First-principles data

La3Ir3Ga2 [Cmcm]
functional: PBEsol
calculated energy band gap: 0.00 eV

Au5Cu4(001) slab [I4/mmm], 5.5 Å film
functional: HSE06
calculated energy band gap: 0.00 eV

IrSbAs [P21/c], (001) surface, 5.9 Å film
functional: HISS
calculated energy band gap: 0.00 eV
lab value: bulk IrSbAs (phase not stated): band gap = 0.4 eV (ceramic, approximate thermal gap, sintered sample, data up to 800 K, resistivity versus temperature)

InAl2P2As [Cm]
functional: HSE06
calculated energy band gap: 2.18 eV

NaLiMgCoF6 [R3]
functional: r2SCAN
calculated energy band gap: 1.96 eV

FeCo3(100) slab [I4/mmm], 7.0 Å film
functional: HSE06
calculated energy band gap: 0.00 eV

AlSb (aluminium antimonide) [P4_2/mnm]
functional: HISS+SOC
calculated energy band gap: 1.32 eV
lab value: AlSb (zincblende, F-43m): band gap = 1.58 eV (300 K)

Cu3AgSn2S4Se2 [P1]
functional: TM
calculated energy band gap: 0.00 eV

MgZn2F6 [P-31m], (10-10) surface, 8.8 Å film
functional: HSE06
calculated energy band gap: 6.69 eV

Au3SnBiSb [Cmcm]
functional: r²SCAN+SOC
calculated energy band gap: 0.00 eV

Nb2TaW6 [C2/m]
functional: HISS
calculated energy band gap: 0.00 eV

Ca3Nb2O8 [C2/m]
functional: RS-DDH
calculated energy band gap: 6.56 eV

V2Ru2Ga(001) slab [Cmcm], 8.3 Å film
functional: HISS
calculated energy band gap: 0.00 eV

KCuH2(110) slab [C2/m], 16.6 Å film
functional: HSE06
calculated energy band gap: 2.50 eV

La4Ag2O(100) slab [I4/mmm], 12.4 Å film
functional: PBEsol
calculated energy band gap: 0.00 eV

MoReS3Se [Cm]
functional: optPBE-vdW
calculated energy band gap: 0.00 eV

YScN2(001) slab [I4_1/amd], 7.0 Å film
functional: HSE06
calculated energy band gap: 1.33 eV

SrAu2AgAl2 [P-3m1], (11-20) surface, 8.8 Å film
functional: PBEsol
calculated energy band gap: 0.00 eV

BPSe4 [I-4], (100) surface, 11.2 Å film
functional: PBEsol
calculated energy band gap: 1.08 eV

ordered Ag2CdSi0.5Ge0.5S4 [Pm]
functional: CAM-B3LYP
calculated energy band gap: 4.82 eV

rutile HfO2 [P42/mnm]
functional: PBE0
calculated energy band gap: 6.42 eV
lab value: HfO2 (monoclinic, P21/c): band gap = 6.0 eV (approximate)

ThCl4 [I41/a], (110) surface, 9.1 Å film
functional: HISS+SOC
calculated energy band gap: 6.28 eV

Y2Pt2Sn3 [P-1]
functional: r2SCAN
calculated energy band gap: 0.00 eV

CoTe (cobalt monotelluride) [P4/nmm]
functional: HSE06
calculated energy band gap: 0.00 eV

PdSe2 [Pa-3], (010) surface, 12.0 Å film
functional: PBEsol
calculated energy band gap: 0.00 eV
lab value: bulk PdSe2 (layered pentagonal, Pbca): band gap = 0.49 eV (300 K, photoconductor spectral response)

VAu8 [I4/mmm], (110) surface, 12.3 Å film
functional: r2SCAN
remark: not the ground state
calculated energy band gap: 0.00 eV

ordered GaP0.5As0.5, (010) film, about 14 Å thick ({11-20} on the underlying hexagonal axes), with N for the outermost As
functional: HSE06
calculated energy band gap: 0.85 eV

Gd2CCl [R-3m], (11-20) surface, 5.5 Å film
functional: PBEsol
calculated energy band gap: 0.00 eV

NbRh2Al, (110) film, about 8 Å thick
functional: optB88-vdW
calculated energy band gap: 0.00 eV

Mg2ZnTe3 [Cc], (010) surface, 13.4 Å film
functional: PBEsol
calculated energy band gap: 2.14 eV

Y8Al [I4/mmm]
functional: rMS-RPBEl
calculated energy band gap: 0.00 eV

Ti4RhAg, (110) film, about 8 Å thick, with Cu for the outermost Rh
functional: HISS
calculated energy band gap: 0.00 eV